Formula & Symmetry & System & Method & Remark & Calculated VBM–CBM gap [eV] & experiment \\
\hline
cubic barium aluminum tantalate & Fm3̄m & - & PBEsol & - & 3.60 & - \\
orthorhombic tantalum(V) oxide & Cmmm & +1.5% [100] uniaxial strain & HSE06@PBE & - & 3.88 & unstrained Ta2O5 (phase not stated): band gap = 4.0 eV \\
tetragonal CeCdCuO₄ & I4mm & +1% [110] uniaxial strain & r2SCAN & - & 0.00 & - \\
cubic LiBaCl₃ & Pm3̄m & - & PBE+D3 & - & 4.32 & - \\
orthorhombic strontium hafnate & Imma & -1% [100] uniaxial strain & HSE06@PBE & - & 5.85 & unstrained SrHfO3 (cubic perovskite, Pm-3m): band gap = 6.1 eV \\
monoclinic ordered MgBr₀.₅Cl₁.₅ & Pm & - & HSE06@PBE & - & 6.14 & - \\
4H-silicon carbide & - & (0001) biaxial strain, ε = +0.75% & GW (G₀W₀@PBE) & - & 3.06 & unstrained SiC (4H, P63mc): band gap = 3.3 eV (approximate) \\
tetragonal KNaFeF₄ & I4mm & +1% [001] uniaxial strain & PBEsol & - & 0.30 & - \\
tetragonal Sc₆CdB₂Sb & P4/mmm & +3.6% [001] uniaxial strain & PBE & - & 0.00 & - \\
monoclinic SnGeSiN₄ & Pm & (001) biaxial strain, ε = -2% & HSE06@PBE & - & 2.90 & - \\
trigonal LiCrOS & P3m1 & - & HSE06 & not the ground state & 2.43 & - \\
Mg4SeTe3 & P3m1 & - & HSEsol & - & 2.66 & - \\
rock-salt lithium hydride & - & - & PBE & - & 2.97 & - \\
tetragonal Ga₂AlPAs₂ & I4̄m2 & +1.5% [100] uniaxial strain & r2SCAN & - & 1.66 & - \\
Mg4As2O9 & P-3 & at 4 GPa & HSE03 & - & 2.90 & - \\
cubic barium titanium oxide & - & - & HSEsol & - & 3.10 & band gap = 3.41 eV (thermal gap from high-temperature equilibrium conductivity (above 600 C), conductivity minimum vs PO2) \\
orthorhombic BaAg₂SnS₄ & I222 & (001) biaxial strain, ε = +0.5% & LDA & - & 0.27 & unstrained BaAg2SnS4 (I222): band gap = 1.77 eV (powder, UV-Vis-NIR diffuse reflectance) \\
thallous iodide & - & nanosheet, biaxial in-plane strain ε = +6% & PBE0@PBE & - & 4.42 & - \\
rhombohedral ZrNbC₂ & R3̄m & fixed TiNbC₂ cell & PBEsol & - & 0.00 & - \\
monoclinic ordered CdS₀.₂₅Se₀.₅Te₀.₂₅ & Pm & +1.5% uniaxial deformation along [010], cell otherwise fixed & HSE06@PBE & - & 0.98 & - \\
cubic diamond (carbon) & - & (001) biaxial strain, ε = -0.5% & HSE06+D4 & - & 5.21 & unstrained C (diamond, Fd-3m): band gap = 5.4 eV (0 K) \\
orthorhombic Ga₃N₂As & Imm2 & - & WC & - & 0.00 & - \\
trigonal lanthanum oxyselenide & P3̄m1 & biaxially strained by +1% in the (101̄0) plane, cell otherwise fixed & HSE06@PBE & - & 3.43 & - \\
β-diplatinum silicide & - & (0001) biaxial strain, ε = +1.2% & PBEsol & - & 0.00 & - \\
hexagonal lanthanum(III) chloride & - & (0001) biaxial strain, ε = -1.6% & HSE06 & - & 5.77 & unstrained LaCl3 (P63/m): band gap = 7.0 eV \\
MgScGaO4 & R3m & -0.5% uniaxial strain along [0001] & mBJ & - & 5.35 & - \\
Ti3V2N5 & R-3m & at 10 GPa & r2SCAN & - & 0.00 & - \\
rhombohedral ordered Mg₀.₅Zn₀.₅O & R3̄m & -1% [0001] uniaxial strain & HSE06@PBE & - & 4.53 & Mg0.5Zn0.5O (alloy): band gap = 4.5 eV (film) \\
monoclinic ordered TiTa₀.₅Nb₀.₅W₂ & P2/m & -0.75% [100] uniaxial strain & PBEsol & - & 0.00 & - \\
cubic bismuth monoselenide & F4̄3m & - & r2SCAN+D3(BJ) & - & 0.00 & - \\
trigonal ordered Al₂P₀.₅Sb₀.₅Bi & P3m1 & - & HSE06 & - & 0.00 & - \\
MoCl3 & - & sheet & rSCAN & not the ground state & 0.87 & - \\